Calculated properties

Calculations on AgCuMgSiTe3Se (space group Pc) with r²SCAN+rVV10 yield a volume per atom of 27.5 Å³/atom. Calculations on monoclinic Nd₅CSe₄ (space group C2/m) with r²SCAN yield a volume per atom of 25.3 Å³/atom. Calculations on triclinic In₃₁MoSe₄₀S₈ (space group P1) with r²SCAN+rVV10 yield a volume per atom of 25.0 Å³/atom. With r²SCAN+rVV10, we obtain for Cs4RbBiNbO3 (space group Pnnm) a volume per atom of 38.3 Å³/atom. With r²SCAN+rVV10, we obtain for trigonal H₆Si₂C₂O₃ (space group P321) a volume per atom of 12.7 Å³/atom. With r²SCAN, we obtain for tetragonal Ca₂TaSbO₇ (space group P4̄m2) a volume per atom of 12.8 Å³/atom. Calculations on monoclinic Y₇Sc₄VN₁₂ (yttrium scandium vanadium nitride) (space group Cm) with r²SCANh yield a volume per atom of 13.1 Å³/atom. With r²SCAN, we obtain for PtSnGe (space group P21/c) a volume per atom of 20.8 Å³/atom. With r²SCAN, we obtain for hexagonal OsIr intermetallic (space group P6̄m2) a volume per atom of 14.1 Å³/atom. Calculations on hexagonal Sc₃Ni₇B₂ (scandium nickel boride) (space group P6₃/mmc) with PBEsol yield a volume per atom of 11.7 Å³/atom. Calculations on La2MgGeO6 (space group Fm-3m) with r²SCAN yield a volume per atom of 11.6 Å³/atom. Calculations on pyrochlore TlTaO₃ with HSE06 yield a volume per atom of 15.2 Å³/atom. With r²SCAN, we obtain for monoclinic CdZn₂O₃ (cadmium zinc oxide) (space group Cc) a volume per atom of 13.1 Å³/atom. Calculations on monoclinic Ti₃WO₉ (titanium tungsten oxide) (space group C2) with r²SCAN+U yield a volume per atom of 10.8 Å³/atom. Calculations on Sc2VRe3 (space group R-3m) with r²SCAN yield a volume per atom of 16.9 Å³/atom. With r²SCAN, we obtain for orthorhombic LaRhGeO₅ (space group Pbam) a volume per atom of 12.2 Å³/atom. With r²SCAN, we obtain for orthorhombic K₃Sr₂NbO₆ (potassium strontium niobium oxide) (space group Fddd) a volume per atom of 16.0 Å³/atom. Calculations on Ir2AgP2Cl (space group P4mm) with r²SCAN yield a volume per atom of 23.1 Å³/atom. With r²SCAN, we obtain for monoclinic Cu₂Ta₄O₁₁ (copper tantalum oxide) (space group C2/c) a volume per atom of 12.3 Å³/atom. Calculations on tetragonal CsLaRu₄As₄ (cesium lanthanum ruthenium arsenide) (space group P4/mmm) with r²SCAN yield a volume per atom of 22.0 Å³/atom. Calculations on cubic SnGe₄Si₃ (space group P4̄3m) with HSE06 yield a volume per atom of 23.0 Å³/atom. Calculations on Cu2RuI5 (space group Cm) with revTPSS yield a volume per atom of 29.1 Å³/atom. With r²SCAN, we obtain for tetragonal TiPtAl₅ intermetallic (space group P4/mmm) a volume per atom of 16.3 Å³/atom. Calculations on trigonal RbHf₂N₃ (rubidium hafnium nitride) (space group P3̄m1) with r²SCAN yield a volume per atom of 14.4 Å³/atom. With HSEsol, we obtain for Cu2BeTiTe4 (space group P-42m) a volume per atom of 25.0 Å³/atom. With HSE06+D3, we obtain for monoclinic In₂P₂Se₃S₅ (space group P2) a volume per atom of 24.4 Å³/atom. With r²SCAN, we obtain for rhombohedral Ni₂GaGeSi₂ (space group R3m) a volume per atom of 13.9 Å³/atom. Calculations on Pd9Au2Hg2InSb2 (space group P4mm) with r²SCAN yield a volume per atom of 16.9 Å³/atom. Calculations on monoclinic BiO₂ (bismuth oxide) (space group P2/c) with r²SCAN yield a volume per atom of 14.5 Å³/atom. In the lab, BiO2 (P21/m) shows a volume of 23.80 Å³/atom (298 K, diffraction). With r²SCAN, we obtain for monoclinic Na₄Ga₃Ge₃O₁₂(OH) (space group Cc) a volume per atom of 15.0 Å³/atom. Calculations on monoclinic RbHfTi₂N₄ (rubidium hafnium titanium nitride) (space group P2₁/m) with r²SCAN yield a volume per atom of 12.4 Å³/atom. Calculations on rhombohedral CsTaF₆ (cesium tantalum fluoride) (space group R3̄) with r²SCAN+rVV10 yield a volume per atom of 17.2 Å³/atom.